Calculated properties

When NbInBa2O6 [#225] is calculated with r²SCAN, the static dielectric constant is 29.0. When Ba(In0.5Nb0.5)O3 (alloy) is measured, the static permittivity is 39 (ceramic, microwave frequency). We ran r²SCAN on Bi2SiO5 [#15] and found that its static dielectric constant is 36.1. In the lab, Bi2SiO5 (orthorhombic, Cmc21) shows a static permittivity of 30. We ran r²SCAN on RbBe2P3O10 [C2/c] and found that its static dielectric constant is 5.2. When Cu2ZnSiTe2Se2 [C2] is calculated with r²SCAN, the static dielectric constant is 11.9. We ran r²SCAN on NbO2 [#14] and found that its static dielectric constant is 35.9. Measurements on NbO2 (low-temperature tetragonal, I41/a) find a static permittivity of 17.5 (along c, 298 K, IR reflectance oscillator fit). We ran r²SCAN on BiSiF7 [#4] and found that its static dielectric constant is 11.0. When rhombohedral beta-CuSCN is calculated with r²SCAN, the static dielectric constant is 5.3. When SmMn(SeO3)2Cl [P-1] is calculated with r2SCAN+U and HSE06, the static dielectric constant is 8.7. When HgMg2Te3 [#9] is calculated with r2SCAN and r2SCAN+rVV10, the static dielectric constant is 10.6. When Y(HCO2)3 [#160] is calculated with r²SCAN, the static dielectric constant is 7.3. When BaAg2GeSe4 [I222] is calculated with r2SCAN and r2SCAN+rVV10, the static dielectric constant is 12.2. We ran r²SCAN on IrAsS [Pca21] and found that its static dielectric constant is 16.7. We ran r²SCAN on Al2SrAs2O7 [#155] and found that its static dielectric constant is 6.8. We ran r²SCAN on Bi2S6O21 [#2] and found that its static dielectric constant is 13.4. When BaCuSe2O6 [#31] is calculated with r2SCAN and HSE06, the static dielectric constant is 8.9. We ran r2SCAN+U and HSE06 on MoInMnF6 [#163] and found that its static dielectric constant is 10.6. When TiZr2Ba3O9 [#164] is calculated with r²SCAN, the static dielectric constant is 90.2. We ran r²SCAN on MgCu2SiTeSe3 [#8] and found that its static dielectric constant is 9.8. When trirutile Ta2CoO6 is calculated with r2SCAN+U and HSE06, the static dielectric constant is 30.6. In the lab, it shows a static permittivity of 29 (microwave dielectric measurement). We ran r²SCAN on GaInTeO6 [#163] and found that its static dielectric constant is 11.3. We ran r2SCAN+rVV10 and PBEsol+U on CrPSe3S [C2/m] and found that its static dielectric constant is 11.8. We ran r2SCAN and HSE06 on Cu2Sr3O4F2 [#139] and found that its static dielectric constant is 23.0. When BiSF [Pnma] is calculated with r2SCAN and r2SCAN+rVV10, the static dielectric constant is 105.0. When TlBe2BO3F2 [#155] is calculated with r²SCAN, the static dielectric constant is 9.9.